With r²SCAN, we obtain for GaSbSe4 [P-42c] a calculated smallest direct gap of 1.812 eV.
With HSE06, we obtain for AgGa5S8 [F-43m] (with the lattice vectors of Sc5AgS8) a calculated smallest direct gap of 0.636 eV.
Calculations on yttrium orthoniobate (YNbO4) [I4_1/amd] with r2SCANh yield a calculated smallest direct gap of 5.471 eV. Measurements on YNbO4 (monoclinic fergusonite, C2/c) find a band gap of 4.55 eV (powder, UV-vis diffuse reflectance).
With TM, we obtain for Cd5MgSe6 [P3m1] a calculated smallest direct gap of 1.021 eV.
With GW (G₀W₀@HSE06), we obtain for tetragonal KN3 [I4/mcm] (-1% uniaxial strain along [100]) a calculated smallest direct gap of 7.757 eV.
Calculations on ordered Ge0.75Si0.25O2 [Pmmm] with AK13 yield a calculated smallest direct gap of 3.290 eV.
Calculations on NiAs-type magnesium telluride [P6_3/mmc] ((11-20) in-plane biaxial strain of +1.5%) with r²SCAN yield a calculated smallest direct gap of 2.653 eV. As measured, unstrained MgTe (zincblende, F-43m) has a band gap of 3.4 eV (direct, low temperature).
With rev-vdW-DF2, we obtain for GaBr2I [C2/m] a calculated smallest direct gap of 1.571 eV.
Calculations on LiO [P42/mnm] (+1.6% uniaxial strain along [100]) with DD-RSH-CAM yield a calculated smallest direct gap of 9.430 eV. Measurements on unstrained LiO (P63/mmc) find an optical gap of 3.0 eV (powder, 295 K, UV/Vis diffuse reflectance).
Calculations on ZnCuAgGeSe4 [I-4] with HSE06 yield a calculated smallest direct gap of 1.070 eV.
Calculations on ordered In0.25Ga0.75N [Pmm2] with HSE06 yield a calculated smallest direct gap of 2.063 eV. In the lab, In0.25Ga0.75N (alloy, wurtzite, P63mc) shows a band gap of 2.71 eV (film, spectroscopic ellipsometry).
Calculations on α-dimagnesium tricarbide (+4.5% [001]/[010] shear strain) with HSE06 yield a calculated smallest direct gap of 3.525 eV.
With TASK, we obtain for B2NP [I-42d] ((001) in-plane biaxial strain of -1.2%) a calculated smallest direct gap of 3.116 eV.
Calculations on K2H6PbO6 [R-3] with PBEsol (remark: doubtful: it relaxed to a cell whose proportions differ from the given one's by over 8%) yield a calculated smallest direct gap of 2.205 eV.
Calculations on Ba2TiSnO6 [C2/m] (on the lattice of Ba2PbSnO6) with DD-PBE0 yield a calculated smallest direct gap of 3.759 eV.
Calculations on AlIrTaLi [F-43m] (under 4 GPa pressure) with HSE06 yield a calculated smallest direct gap of 2.104 eV.
With PBEsol, we obtain for GaFrO2 [I-42d] ((001) in-plane biaxial strain of -1.2%) a calculated smallest direct gap of 2.843 eV.
Calculations on CdSr2BaTe4 [Cmmm] with HSE06 yield a calculated smallest direct gap of 1.777 eV.
With HSE06, we obtain for rhombohedral BiAlO3 [R3c] (+2.25% shear strain between [1-100] and [11-20]) a calculated smallest direct gap of 4.019 eV.
With HSE06, we obtain for gallium germanium telluride (GaGeTe) [C2/m] (+0.75% strain applied along the [100] axis) a calculated smallest direct gap of 0.822 eV.
With mTASK, we obtain for NaLiSn2Br6 [R3] a calculated smallest direct gap of 4.194 eV.
Calculations on AgScTe2 [P-4m2] with r2SCAN+D3(BJ) yield a calculated smallest direct gap of 2.124 eV.
Calculations on 2H-CuYO2 (+2.4% [11-20]/[1-100] shear strain) with DD-r2SCANH+SOC yield a calculated smallest direct gap of 4.648 eV.
Calculations on Sc3Cu3SiSe8 [P-4] with PBEsol yield a calculated smallest direct gap of 1.299 eV.
With HSE06, we obtain for CdNa2Cl4 [Cmmm] a calculated smallest direct gap of 5.384 eV.
Calculations on ordered AlTe0.5Se0.5 [R3m] (with the lattice vectors of Ga2TeSe) with evGW@r2SCAN yield a calculated smallest direct gap of 2.330 eV.
Calculations on ordered Ba0.5Sr0.5Te [P4/mmm] (uniaxial strain ∥ [001]: +2%, transverse dimensions constant) with M06 yield a calculated smallest direct gap of 3.078 eV.
Calculations on perovskite lanthanum scandium oxide with GW (G₀W₀@r2SCAN) yield a calculated smallest direct gap of 6.668 eV. Experiment gives LaScO3 (Pnma) a band gap of 6.0 eV (onset of optical conductivity).
With MN12-SX, we obtain for Bi2Mg2Sr [I4/mmm] a calculated smallest direct gap of 0.931 eV.
Calculations on barium metatantalate (BaTa2O6) [P4/mmm] (with the lattice vectors of SrTa2O6) with r2SCANh yield a calculated smallest direct gap of 3.930 eV. In the lab, unstrained BaTa2O6 (tetragonal, P4/mbm) shows a band gap of 3.8 eV.
With r2SCAN-L, we obtain for Cd2RaSb2 [P-3m1] (under 4 GPa pressure) a calculated smallest direct gap of 0.390 eV.
With HSE06, we obtain for BeCd2ZnSe4 [R3m] a calculated smallest direct gap of 1.926 eV.